First-principles data

half-Heusler ZrCoSb was studied in GGA-PBE, where its highest phonon frequency at q = 0 for the cell used in the calculation equals 246.5 cm^-1.

Within r²SCAN, monoclinic TaNb7C2N2 in Pm is found to have a mass per unit volume of 8.820 g/cm³, an avg. NN distance r_NN of 2.174 Å, an a of 4.917 Å, a cell parameter along the b axis of 3.122 Å, a cell parameter along the c axis of 10.83 Å and a β (conventional cell) of 90.09 °.

ilmenite-type LiNbO3 in R-3 was studied in LDA (remark: doubtful: it includes the strain energy of another functional's geometry), where its heat of formation equals -2.9 eV/atom. When LiNbO3 (hexagonal, R3c) is measured, the formation enthalpy is -1365.2 kJ/mol, or -2.8299 eV/atom (298 K).

Within optB88-vdW, the (101) face of tetragonal NaGaSe2 in I4/mcm (9.9 Å film) is found to have a theoretical band gap E_g of 2.0 eV.

Within LAK, the (0001) face of alpha-quartz SiO2 (5.5 Å film) is found to have an E_vac − E_VBM of 8.7 eV. Measurements on SiO2 (amorphous) find an ionisation energy of 9.4 eV.

The In_{Si} defect in Heusler Co2MnSi in Fm-3m (1 in 8) was studied in r²SCAN (remark: doubtful: it includes the strain energy of another functional's geometry), where its substitution energy E_sub equals 2.4 eV.

Within r2SCAN+D3(BJ)-ATM, the Nb_{Ti} defect (site 2 of 2) in orthorhombic La2Ti2O7 in Cmc2_1 (1 in 8) is found to have a theoretical largest eigenvalue gap in the neighborhood of the Fermi level of 2.967 eV and a theoretical E_LUMO − E_HOMO of 0.000 eV. Experiment gives undoped La2Ti2O7 (P21) an optical gap of 4.0 eV.

Within PBE0@PBE, an atomically thin sheet of orthorhombic GeS (3 layers) is found to have a theoretical minimum vertical band gap of 2.834 eV. Measurements on bulk GeS (Pnma) find a smallest direct gap of 1.7 eV (single crystal, 20 K, photoreflectance).

TlSe-type TlInSe2 was studied in HSE06@PBE, where its theoretical minimum vertical band gap equals 0.885 eV. Experiment gives it a smallest direct gap of 1.36 eV (TlSe type, single crystal, forbidden direct transition, extrapolated to zero pressure, optical absorption).

monoclinic NaH3SeO5 in Cc was studied in r²SCAN, where its CBM effective mass equals 0.64 mₑ.

The (001) surface of Ni in Fm-3m (5.3 Å film) was studied in GGA-PBEsol, where its WF equals 5.0 eV. As measured, the (001) surface of Ni (Fm-3m) has a work function of 5.22 eV ((001) face).

The Ga_{C} defect in orthorhombic LiC in Immm (1 in 16) was studied in GGA-PBEsol (remark: doubtful), where its substitution energy E_sub equals 3.4 eV.

Within LDA, the Si_{Ga} defect in cubic Li2IrGa in F-43m (1 in 8) (remark: doubtful: it includes the strain energy of another functional's geometry) is found to have a substitution energy E_sub of -0.7 eV.

orthorhombic Cd2BrCl3 in Fmm2 was studied in GGA-PBE (remark: doubtful: it includes the strain energy of another functional's geometry), where its ΔE_mix vs. P-4m2 CdCl2 and P-4m2 CdBr2 equals -0.380 meV atom⁻¹.

Within GGA-PBEsol, the (11-20) face of hexagonal TiTaSi2 in P-6m2 (7.3 Å film) is found to have a WF of 3.6 eV.

The Cd_{In} defect in a sheet of InTe (1 in 18) was studied in GGA-PBEsol, where its a equals 4.312 Å, its thickness excluding van der Waals radii equals 5.566 Å, its doped-site bond distance d_avg, averaged over the 4 nearest neighbours equals 2.793 Å and its relative change in area per atom equals 1.073 %.

Within RPBE+D3, the (11-20) face of trigonal Zn3SeTe2 in P3m1 (6.4 Å film) is found to have an E_vac − E_VBM of 5.3 eV.

trigonal GaAl2PSb2 in P3m1 was studied in PBE+D3 (remark: doubtful: it includes the strain energy of another functional's geometry), where its heat of formation equals -0.2 eV/atom.

The (100) face of beta-SbO2 in C2/c (8.7 Å film) was studied in r²SCAN, where its WF equals 5.3 eV.

The Pb_{Al} defect in rhombohedral ZnAl in R-3m (1 in 16) was studied in WC (remark: doubtful: it includes the strain energy of another functional's geometry), where its substitution energy E_sub equals 1.3 eV.

A (10-10) thin film of MgTe (about 7 Å thick, with Se for the outermost Te) was studied in r²SCAN, where its conduction band minimum below the vacuum level equals 3.7 eV.

Within SevenNet-l3i5+D3(BJ) (machine-learned potential), the (001) face of monoclinic AgAsO2 in C2 (6.3 Å film) is found to have a surface energy σ of 0.5 J m-2.

The (11-20) face of rhombohedral FeNiAs4 in R-3m (4.1 Å film) was studied in RPBE (remark: doubtful), where its mean density of states in a window of roughly ±0.2 eV centred on E_F equals 0.793 states/eV per atom.

The (110) face of tetragonal Mn2CoNi in P4/mmm (8.1 Å film) was studied in MEAM (force field), where its surface energy σ equals 1.1 J m-2.